| compound | space group | case | method | remark | result | measured |
|---|---|---|---|---|---|---|
| SnAg$_2$BaS$_2$Se$_2$ | C2 | I-on-Se substitution, 1 out of 8 | HSE06 hybrid DFT | - | theoretical widest band gap in the vicinity of the Fermi level 0.661 eV; theoretical HOMO-LUMO gap 0.000 eV | - |
| Bi$_2$OS$_2$ | P4/nmm | Te-on-S substitution (4-fold site), dopant: Te, 25% | N12-SX | doubtful | theoretical widest band gap in the vicinity of the Fermi level 0.910 eV; theoretical HOMO-LUMO gap 0.910 eV | Bi2OS2 (P4/nmm): optical gap = 0.99 eV (from a Tauc plot that assumes a direct transition, at an unstated temperature, by diffuse reflectance, on a powder) |
| wolframite-type NiMoO4 | P2/c | - | M06-SX | not the ground state | theoretical widest band gap in the vicinity of the Fermi level 3.537 eV; theoretical HOMO-LUMO gap 3.537 eV; maximum atom-resolved spin moment 1.751 Bohr magnetons | band gap = 1.7 eV (polycrystal, 295 K, optical reflectance edge); NiMoO4 (C2/m): ordered moment = 1.62 μB (for Ni, 1.5 K, neutron powder diffraction) |
| double perovskite UMgBa$_2$O$_6$ | - | In-on-Mg substitution, 1 out of 4 | r2SCAN meta-GGA | - | theoretical widest band gap in the vicinity of the Fermi level 2.047 eV; theoretical HOMO-LUMO gap 0.000 eV | - |
| breyite (calcium metasilicate) | - | Sn-on-Si substitution (site 1 of 3), 1 out of 6 | HSE06 hybrid DFT | - | theoretical widest band gap in the vicinity of the Fermi level 5.307 eV; theoretical HOMO-LUMO gap 5.307 eV | - |
| 1T-hafnium disulfide | P$\bar{3}$m1 | - | DFT-LDA | - | theoretical widest band gap in the vicinity of the Fermi level 0.948 eV; theoretical HOMO-LUMO gap 0.948 eV | band gap = 1.9 eV |
| Zn$_3$MgS$_2$Se$_2$ | R3m | neutral S vacancy (next to 1 Mg and 3 Zn), 32 atoms/cell | HSE06 hybrid DFT | - | theoretical widest band gap in the vicinity of the Fermi level 2.782 eV; theoretical HOMO-LUMO gap 2.782 eV | - |
| manganese disulfide (MnS$_2$) | - | 2D form | HSE06 hybrid DFT | - | theoretical widest band gap in the vicinity of the Fermi level 1.132 eV; theoretical HOMO-LUMO gap 1.132 eV; maximum atom-resolved spin moment 3.477 Bohr magnetons | - |